Q: What does PET-OMat-S (machine-learned potential) give for HfVTiN₃ (P3̄m1, trigonal) (P3̄m1-ordered, unlike-pair fraction 0%)?
A: The ΔH_f is -1.51 eV per atom.

Task: estimate the DFT-PBEsol result for Ca2ZrTiO6 (Fm-3m).
Answer: average volume per atom 12.5 Å^3/atom

Q: What does DFT-r2SCAN give for K₆NbPSe₈ (R3, rhombohedral)?
A: The ΔH_f is -1.17 eV per atom.

Q: What does mBJ give for rutile ZnF₂?
A: The directionally averaged hole effective mass (harmonic mean) is 2.774 m0.

Q: What does DFT-PBE give for TiN?
A: The average volume per atom is 9.6 Å^3/atom.
Measurements on it find a volume of 9.49 Å³/atom (diffraction).

Task: estimate the DFT-PBEsol result for CdInAlO₄ (R3m, rhombohedral) (-0.5% uniaxial strain parallel to [0001]).
Answer: average volume per atom 12.2 Å^3/atom

Q: What does r2SCAN+D4 give for AgNO₂ (Imm2, orthorhombic) (-1.2% uniaxial strain parallel to [100])?
A: The directionally averaged hole effective mass (harmonic mean) is 1.592 m0, the E(ε) − E(0) is 0.300 meV atom⁻¹ and the tension-positive uniaxial stress is -0.298 GPa.

Task: estimate the HSE06@PBE result for 2H-AgGaO₂.
Answer: calculated energy band gap 1.93 eV
When AgGaO2 (3-layer polytype, R-3m) is measured, the band gap is 2.5 eV (powder, diffuse reflectance).

Task: estimate the DFT-PBE result for HfPtSi2 (Pmn21) (+1.5% biaxial strain in the (100) plane).
Answer: unit cell dimension a 4.038 Å, unit-cell edge length b 5.856 Å, c 5.372 Å, crystallographic density D_x 11.23 g/cc, avg. NN distance r_NN 2.588 Å and shortest Si–X distance (X in the first shell) 2.531 Å

Task: estimate the PET-OMAD-S (machine-learned potential) result for HfZr₂TaSe₈ (R3m, rhombohedral) (4 GPa).
Answer: average volume per atom 19.7 Å^3/atom

Task: estimate the DFT-PBEsol result for rocksalt RbH (Fm3̄m, cubic) (under biaxial strain of +1.5% in the (001) plane, other dimensions fixed).
Answer: calculated minimum direct band gap 2.709 eV
In the lab, unstrained RbH (Fm-3m) shows a band gap of 4.91 eV (powder, optical transmission).

Q: What does HSE06@PBE give for zincblende HfC (remark: doubtful: the step to a band edge, which was taken from another method's bands, may not hold here)?
A: The calculated energy band gap is 0.92 eV.